Calculated properties

[a learned potential, Reuss's bound at 300 K, on a structure that the potential relaxed and DFT didn't] HT-lithium cobaltate: MLIP-predicted bulk modulus (Reuss average) at room temperature = 148.2 GPa; vs experiment: bulk modulus 149 GPa
[vdW-DF3-opt2] 1T-TiSeS (P3m1): crystal density = 4.40 g cm⁻³, decomposition energy (negative if stable) = -3 meV/atom, density of states at the Fermi level = 0.23 per eV per atom
[r2SCAN] O9 P2 Si2 (R-3, no. 148): crystal density = 2.61 g cm⁻³, cohesive energy of the solid = 5.73 eV/atom
[r2SCAN] Al1 O6 Sn2 Ta1 (R3m, no. 160): effective mass of electrons = 0.71 mₑ
[r2SCAN] Cs2AgScF6 (Fm-3m): magnetic moment per atom = 0.0 Bohr magnetons per atom
[r2SCAN] CaMgPt (Pnma): net transport spin polarization along the majority-spin direction = 0.0 %, ωp,max/ωp,min = 1.09
[r2SCAN+rVV10] CsCl-type CaTl: net transport spin polarization along the majority-spin direction = 0.0 %, rms Fermi velocity = 10.81 10⁵ m/s, lowest Drude plasma frequency in any crystal direction = 6.85 eV, ρλ product = 11.6 10⁻¹⁶ Ω m², minimum ρλ over the transport axes = 11.6 10⁻¹⁶ Ω m², resistivity × electron MFP, worst axis = 11.6 10⁻¹⁶ Ω m²
[r2SCAN] Mo2 Ru1 Se4 (P-1, no. 2): maximum eigenvalue of the hole effective-mass tensor = 3.38 mₑ, vertical energy spacing from the valence band edge to the next band below = 0.16 eV, minimum energy separation to the next conduction band for states near the CBM = 0.42 eV, closest approach in energy of the top valence band to the next lower band around the VBM = 0.10 eV, average effective mass of the heavier carrier = 1.01 mₑ
[rev-vdW-DF2] alpha-cadmium(II) sulfate (Pmn21, no. 31): volume = 12 Å³/atom; vs experiment: volume 12.12 Å³/atom (diffraction)
[r2SCAN] LaSBr (Pnma): crystal density = 5.21 g cm⁻³, decomposition energy (negative if stable) = 20 meV/atom, cohesive energy of the solid = 5.17 eV/atom; vs experiment: LaSBr (CeSI type, orthorhombic, Pbca): density 4.72 g/cm³ (X-ray density)
[r2SCAN+rVV10] Ta2CSb2 (P-3m1): volume = 19 Å³/atom
[r2SCAN+rVV10, from the Fermi surface] Cs2 Mo3 P3 (P-6m2, no. 187): average plasma frequency = 1.61 eV